First-principles data

Calculations on the Pd-Cd compound Pd5Cd (Cmmm) with PBEsol yield an elastic Debye temperature θ_D of 294.7 K.
Calculations on Mg2SeTe (P3m1) with r2SCAN yield an ε(0) of 7.2.
Calculations on silicon carbide (SiC) (P3m1) (+3% axial strain in the [11-20] direction) with non-SCC DFTB (tight binding) yield a lowest zone-center optical phonon frequency (negative if imaginary) of 163.4 cm^-1.
With HSE06+D3, we obtain for CaClI (C2/m) (remark: without LO-TO splitting) an ω_max(Γ) of 239 cm^-1.
With r2SCAN, we obtain for the Mo-Al compound MoAl2 (Cmmm) (at the lattice parameters of TaAl2) an average DOS within approximately ±0.2 eV of the Fermi level of 0.715 states/eV per atom.
With r2SCAN, we obtain for lanthanum nickel tin germanide (LaNiSn2Ge) (I4mm) an atomic volume of 22.2 Å3/atom.
With PET-OMat-S (machine-learned potential), we obtain for hexagonal cadmium telluride a lowest zone-center optical phonon frequency (negative if imaginary) of 28.49 cm^-1.
With TASK, we obtain for calcium bismuth selenide (CaBiSe3) (C2/m) an electron effective mass m* of 0.33 m0.
Calculations on Ba2Al4Si3As (P-4m2) with PBEsol+D3 yield an average DOS within approximately ±0.2 eV of the Fermi level of 0.328 states/eV per atom.
With PET-OMAD-S (machine-learned potential), we obtain for zirconium vanadium carbide (Zr3VC4) (Cmmm) (remark: without LO-TO splitting) an ω_max(Γ) of 737 cm^-1.
Calculations on the W-Ru-Ir compound WRuIr2 (I4/mmm) with PBEsol yield a C13 of 244.6 GPa, a C33 of 624.4 GPa, a C44 of 271.6 GPa, an orientationally averaged unscreened plasma frequency of 5.950 eV, a basal-plane Drude plasma energy ħω_p of 5.575 eV and a free-carrier plasma energy in the c direction of 6.637 eV.
With BEEF-vdW, we obtain for the Mg-Ir-Cu compound Mg4IrCu (I422) an atomic volume of 18.6 Å3/atom.
With PBEsol, we obtain for the Y-Rh-Ni compound Y2RhNi (P4/mmm) a bulk modulus B_0 of 105 GPa.
With r2SCAN, we obtain for scandium manganese silver carbide (Sc2MnAgC) (P4/mmm) (+1.5% axial strain in the [001] direction) a magnetic moment of 0.00 μB/atom.
With LDA, we obtain for the Ag-Pd-Ni compound Ag3PdNi (P2/m) (remark: doubtful: it includes the strain energy of another functional's geometry) a mixing energy relative to Pd4Ni and Ag4Ni in the R-3m structure of -10.01 meV atom⁻¹.
With PET-OMat-S (machine-learned potential), we obtain for the Zn-Al-Ga compound Zn9Al2Ga (P-1) a formation energy per atom of 0.02 eV/atom.
With PBEsol, we obtain for strontium calcium bismuth bromide (SrCaBiBr) (R3m) a formation energy per atom of -1.37 eV/atom.
With SevenNet-0 (machine-learned potential), we obtain for tantalum tungsten nitride (TaWN2) (P31m) (remark: doubtful: it relaxed to a cell whose proportions differ from the given one's by over 8%) a formation energy per atom of -0.53 eV/atom.
In the lab, ZnSe (zincblende, F-43m) shows a highest zone-centre phonon of 207 cm⁻¹ (Raman scattering). Calculations on zinc(II) selenide (ZnSe) (R3m) with r2SCAN (remark: without LO-TO splitting) yield an ω_max(Γ) of 237 cm^-1.
Calculations on LaY3O4Br2I2 (I4mm) with rVV10 yield an atomic volume of 23.0 Å3/atom.
With r²SCAN+rVV10, we obtain for HfZrTiTe6 (P3m1) a formation energy per atom of -0.95 eV/atom.
With PBEsol, we obtain for Y3RuZn2 (P4/mmm) an atomic volume of 20.9 Å3/atom.
With PET-MAD-S 1.6 (machine-learned potential), we obtain for CdZn3Se2Te2 (Pm) an atomic volume of 27.1 Å3/atom.
Calculations on calcium osmium oxide (Ca2OsO6) (P-3) with r²SCAN+D3(BJ)-ATM (remark: doubtful: it includes the strain energy of another functional's geometry) yield a formation energy per atom of -2.08 eV/atom.
With r²SCAN+SOC, we obtain for tantalum selenide (Ta2Se3) (P2_1/m) (biaxially strained by +2.4% in the (100) plane, cell otherwise fixed) an average DOS within approximately ±0.2 eV of the Fermi level of 0.398 states/eV per atom.
Calculations on hafnium tantalum palladium antimonide (Hf3TaPd2Sb6) (Fmm2) with PET-MAD-S 1.6 (machine-learned potential) yield a shear sound speed (polycrystalline) of 1.933 km/s and an elastic Debye temperature θ_D of 231.6 K.
With r2SCAN, we obtain for ZrMoN (P4/nmm) (+0.5% uniaxial strain along [110]) an atomic volume of 13.5 Å3/atom.
Calculations on potassium tin selenide (K2SnSe3) (P-1) ((001) biaxial strain, ε = -1.5%) with r2SCAN (remark: without LO-TO splitting) yield an ω_max(Γ) of 267 cm^-1.
Calculations on potassium zirconium oxide (KZrO3) (C2/m) with vdW-DF-cx (remark: doubtful) yield a directional harmonic mean hole mass ⟨1/m_h*⟩⁻¹ of 3.229 m0.
With SevenNet-0 (machine-learned potential), we obtain for the Fe-Co compound FeCo4 (I4/m) an atomic volume of 11.0 Å3/atom.
Calculations on Sr4Sb2O (I4mm) ((001) biaxial strain, ε = -1.2%) with PBEsol yield a calculated smallest direct gap of 0.957 eV.
With optB88-vdW, we obtain for barium oxide (BaO3) (Aea2) (remark: without LO-TO splitting) an ω_max(Γ) of 840 cm^-1.